DFT results

| compound | symmetry | case | method | remark | result | expt. |
|---|---|---|---|---|---|---|
| Ba2CaPbZr4O12 | #139 | - | SevenNet-l3i5 (machine-learned potential) | doubtful: the cell and its end members may not have kept one structure | energy of mixing ΔE_mix (reference states: BaPbZr2O6 and BaCaZr2O6, both in space group P4/mmm) 1.135 meV per atom | - |
| C40 VSi2 | P6222 | Ge substituting for Si, 16.7% Ge | DFT-PBEsol | - | density of states within about 0.4 eV of the Fermi energy 0.473 states/eV per atom | - |
| In3P2Sb | #156 | germanium substituting for antimony, +2% (0001) biaxial strain ({111} of the parent cubic lattice), 1 out of 4 replaced | DFT (LDA) | doubtful: it includes the strain energy of another functional's geometry | ΔE_sub 0.72 eV | - |
| AgCd2CCl | #6 | nickel substituting for silver, substituted fraction x = 1/6 | r²SCAN+rVV10 | - | total magnetization of the cell 1 Bohr magnetons; maximum atom-resolved spin moment 0.796 Bohr magnetons | - |
| tantalum molybdenum rhenium sulfide TaMo2ReS8 | #25 | neutral interstitial molybdenum, supercell size: 24 atoms, reference: pure elements | vdW-DF2 | doubtful: it includes the strain energy of another functional's geometry | E_form 3.49 eV | - |
| iridium telluride IrTe2 | #164 | (10-10) surface plane, film thickness 3.4 Å | optB88-vdW | - | surface energy 0.92 J/m2 | - |
| Cd2SSe | P3m1 | Cl substituting for S, 1 in 9 | TPSS | doubtful: it includes the strain energy of another functional's geometry | ΔE_sub 0.51 eV | - |
| yttrium lutetium aluminum oxide Y3Lu2AlO9 | #157 | - | DFT (r2SCAN) | - | ΔHf -3.75 eV atom⁻¹ | - |
| PdCu7 intermetallic | #47 | cadmium substituting for copper (site 4 of 4), 14.3% Cd-doped | WC | - | density of states within about 0.4 eV of the Fermi energy 0.305 states/eV per atom | - |
| VW2Si3Ge3 | #8 | - | DFT (r2SCAN) | - | volume per atom 14.0 Å3/atom | - |
| Li4BaSe2I2 | #123 | - | DFT-PBE | - | unit cell dimension a 4.862 Å; c 11.69 Å | - |
| W2Mo intermetallic | #65 | (010) surface plane, film thickness 14.3 Å | EAM (force field) | - | surface energy 2.68 J/m2 | - |
| cobalt hafnium silicide Co2HfSi2 | #139 | (100) surface plane, film thickness 7.4 Å | DFT-PBE | doubtful: it includes the strain energy of another functional's geometry | surface energy 2.61 J/m2 | - |
| Mo2S3Se | P2/m | sheet, 2 layers | PBE+D3(BJ) | - | calculated band gap 1.20 eV | Mo2S3Se (alloy, P63/mmc): optical gap = 1.79 eV (1 layer, photoluminescence) |
| Al3Sb2P | #119 | (100) surface plane, film thickness 4.2 Å | DFT-PBE | - | average nearest-neighbor distance 2.486 Å; separation of the film's two opposite outermost atomic planes 3.893 Å; minimum distance between any two atoms 2.297 Å | - |
| zinc blende SiGe | - | (110) surface plane, 7.8 Å thick hydrogen-passivated film | optB88-vdW | - | ionization energy 4.71 eV | - |
| niobium tungsten selenide NbWSe4 | #187 | bismuth substituting for selenium (next to 3 Nb), 6.25% Bi-doped | rev-vdW-DF2 | - | density of states within about 0.4 eV of the Fermi energy 0.356 states/eV per atom | - |
| gallium aluminum phosphide GaAl2P3 | #156 | (11-20) surface plane, film thickness 7.7 Å | GLLB-SC | - | calculated Eg^dir 2.750 eV | - |
| LaSbTe | #129 | (100) surface plane, film thickness 4.4 Å | DFT-PBE | - | ionization energy 4.89 eV | - |
| ruthenium aluminum silicide Ru3AlSi2 | #164 | - | PET-OMAD-S (machine-learned potential) | - | volume per atom 12.5 Å3/atom | - |
| MgZnO2 | - | (010) film, about 11 Å thick ({10-10} on the underlying hexagonal axes), with Cu for the outermost Mg | DFT-PBEsol | - | density of states within about 0.2 eV of the Fermi energy 0.320 states/eV per atom; spin polarization near the Fermi level -19.72 %; maximum atom-resolved spin moment 0.353 Bohr magnetons | - |
| SnSb2Te4 | #166 | atomically thin sheet, 1L | DFT (LDA) | - | calculated band gap 0.55 eV | - |
| Sb2Cl3I3 | P31m | sheet, 2 layers | PBE+D3(BJ) | - | average nearest-neighbor distance 2.818 Å; thickness d from the bottommost to the topmost atom 9.766 Å; avg. interlayer spacing 6.474 Å | - |
| Ga2AlInO6 | R3 | - | DFT-PBE | doubtful | hole effective mass (harmonic mean over directions) 1.672 m_e | - |